BaMnF4 in Cmc21 by r2SCAN+U => K<sub>0</sub> 58 GPa
Sc<sub>4</sub>ZrO in C2/c, No. 15, (001) face by r²SCAN => specific surface energy 1.41 J/m2
Zn<sub>3</sub>In<sub>2</sub>F<sub>8</sub> in R-3m, No. 166 by r²SCAN => V/N 17.8 Å³/atom
GaSiO<sub>3</sub> in C2/c, No. 15 by r2SCANh => calculated band gap 5.41 eV
Zr<sub>10</sub>In<sub>3</sub>Bi<sub>3</sub> in P-62m, No. 189 by r2SCAN+rVV10 => shear modulus 47 GPa, tensile modulus 124 GPa
Ca<sub>4</sub>Cu in C2/m, No. 12, (10-1) face by r²SCAN => E<sub>vac</sub> − E<sub>F</sub> 2.81 eV
Y<sub>6</sub>IrO<sub>12</sub> in R-3, No. 148, (0001) face by r²SCAN => VBM depth below vacuum 5.79 eV
cubic perovskite strontium molybdate(IV), (221) face by r²SCAN => specific surface energy 1.47 J/m2
MgBeS<sub>2</sub> in I-42d, No. 122 by Boltzmann equation in r2SCAN => relative coherence contribution to the lattice thermal conductivity at 300 K (BTE, r2SCAN) 1.02 %, ratio of largest to smallest principal lattice thermal conductivity at 300 K from the phonon Boltzmann equation at the r²SCAN level 1.19, lattice thermal conductivity along the least conductive direction at 300 K (BTE, r2SCAN) 21.43 W/(m·K), r2SCAN Boltzmann-equation mean phonon linewidth relative to frequency at 300 K 0.59 %, average κ<sub>L</sub> (r2SCAN, 300 K) 24.15 W/(m·K)
HfTiB<sub>4</sub> in P6/mmm, No. 191 by r²SCAN => formation energy per atom -1.08 eV per atom
YCoAl2 in Cmcm by PBEsol => mass density 4.87 g/cm^3, energy above the convex hull of competing phases -4 meV per atom, Fermi-level density of states 0.81 per eV per atom
Ag<sub>2</sub>InGaO<sub>4</sub> in R-3m, No. 166 by r²SCAN => V/N 13.3 Å³/atom
Sc7Cl12 in R3 by r²SCAN => magnetization M 0.00 μB/atom
AcBi in Fm-3m, No. 225, temperature: 300, mass of: Bi, mass: 121.8 by Boltzmann equation in r2SCAN, with Bi's mass set to 121.8 => κ<sub>lat</sub> anisotropy ratio (max/min) at 300 K from the r2SCAN phonon BTE with mass substitution on a single element 1.00, mean fractional linewidth ⟨Γ/ω⟩ at T = 300 K from the phonon BTE (r2SCAN, one element assigned a different mass) 0.60 %, share of κ<sub>lat</sub> due to interband phonon tunnelling at 300 K (r2SCAN, Boltzmann equation, mass substitution on one element) 0.00 %, four-phonon contribution to the total scattering rate of heat-carrying phonons at 300 K with one element's mass modified (BTE, r2SCAN) 14.0 %, phonon mean free path at 50% cumulative lattice thermal conductivity at 300 K (BTE, r2SCAN, one element's mass changed) 52.5 nm
FeB<sub>2</sub>O<sub>4</sub> in P-1, No. 2 by r2SCAN+U (remark: without scattering by spins) => r2SCAN+U phonon thermal conductivity in the a direction at 300 K from Boltzmann transport theory 18.64 W/(m·K), lattice contribution to the thermal conductivity along b at 300 K (Peierls–Boltzmann equation, r2SCAN with a Hubbard U correction) 10.53 W/(m·K), κ<sub>L</sub> along c at 300 K (r2SCAN+U, phonon BTE) 10.38 W/(m·K), phonon thermal conductivity κ<sub>ph</sub> in the direction where it is highest, from the Boltzmann equation with r2SCAN+U at 300 K 18.71 W/(m·K), directionally averaged isotopically pure lattice thermal conductivity κ<sub>lat</sub> at 300 K from the Boltzmann transport equation with r²SCAN+U 13.32 W/(m·K)
SnVO<sub>4</sub> in I4<sub>1</sub>md, No. 109, temperature: 300 by r2SCAN+U => four-phonon contribution to the total scattering rate of heat-carrying phonons at 300 K (BTE, r2SCAN+U) 22.2 %, Λ<sub>50</sub> (r2SCAN+U phonon BTE, 300 K) 8.4 nm
KAgZrTe<sub>3</sub> in P2<sub>1</sub>/m, No. 11 by AMSET without the carriers' screening of phonons (r2SCAN's bands fitted to HSE06's, with spin-orbit coupling) => POP share of the total electron scattering rate at 600 K (pure crystal) 98 %, best-to-worst-axis S²σ ratio at 600 K from AMSET, at the electron concentration that maximizes the best-axis S²σ 54.0, peak n-type thermoelectric power factor S²σ at 600 K along the most favorable axis, from AMSET 11.0 μW/(cm K²), electrical conductivity at an electron concentration of 10¹⁹ cm⁻³ and 600 K (AMSET) 20 S/cm, μ<sub>e</sub> (n = 10¹⁹ cm⁻³, 600 K, AMSET) 13 cm² V⁻¹ s⁻¹
Fe<sub>2</sub>Pd in Fd-3m, No. 227, (331) face by r²SCAN => specific surface energy 2.11 J/m2
Er<sub>2</sub>TeSe in R3m, No. 160 by r2SCAN+rVV10 (remark: only rough, in a semimetal) => ratio of the two largest principal plasma energies (smaller/larger) 1
Y<sub>2</sub>Cu<sub>2</sub>Si<sub>3</sub> in Cmcm, No. 63 by isotropic Eliashberg theory in r2SCAN => superconducting critical temperature T<sub>c</sub> (isotropic Migdal–Eliashberg, r2SCAN, with any spin–orbit coupling correction) 0.0 K
In<sub>3</sub>SiO<sub>6</sub> in R-3, No. 148 by r²SCAN => relative width of the superconducting gap distribution on the Fermi surface (r2SCAN functional) 9 %, ξ<sub>0</sub> (clean limit, r2SCAN) 87 nm, defect-free London length λ<sub>L</sub> with the r2SCAN functional 83 nm, electron–phonon coupling constant times mean square phonon energy in r2SCAN 746 meV², logarithmic average phonon frequency ω<sub>log</sub> 22.3 meV
Lu<sub>2</sub>ZnSe<sub>4</sub> in Fd-3m, No. 227 by r²SCAN => V/N 25.6 Å³/atom
Ge (germanium) by HSE06 => V/N 22.9 Å³/atom [lab value: volume = 22.63 Å³/atom (298 K, diffraction)]
VSeCl in I-4m2, No. 119 by r²SCAN => V/N 21.9 Å³/atom
AuPb in P63/mmc by r²SCAN => K<sub>0</sub> 69 GPa
TiS<sub>2</sub> (titanium disulfide) in Pnma, No. 62 by r²SCAN => calculated band gap 0.30 eV [lab value: TiS2 (C6, P-3m1): optical gap = 0.7 eV (298 K, Ti1+xS2, x near 0)]
Sb<sub>8</sub>S<sub>3</sub> in R-3m, No. 166 by r2SCAN+rVV10 => mass density 5.80 g/cm^3, energy above the convex hull of competing phases 59 meV per atom, crystal binding energy relative to isolated atoms 2.96 eV per atom, Fermi-level density of states 0.05 per eV per atom
SrCuF4 in I4/mcm by Boltzmann equation in r2SCAN+U (remark: without scattering by spins) => r2SCAN+U Boltzmann-transport phonon thermal conductivity anisotropy factor (highest/lowest direction) at T = 300 K 1.02, κ<sub>lat</sub> along the lowest-conductivity axis (T = 300 K, BTE, r²SCAN+U) 3.28 W/(m·K), average κ<sub>lat</sub> (r2SCAN+U, 300 K) 3.30 W/(m·K)
Zr3Al3C in Fd-3m by r²SCAN => magnetization M 0.00 μB/atom
Sr<sub>2</sub>OTe in P4/nmm, No. 129 by HSE06 => calculated band gap 2.84 eV
CsBaBi<sub>2</sub> in C2/m, No. 12, gap: HSE06, wavelength: 365, period: 100, width: 30, height: 150 by r2SCAN, with independent particles => Re(ñ) of the film at 365 nm 2.80, extinction coefficient k of the film at 365 nm 1.84
AlHf<sub>4</sub>N<sub>3</sub> in P6<sub>3</sub>/mmc, No. 194, (10-12) face by PBEsol => E<sub>vac</sub> − E<sub>F</sub> 3.30 eV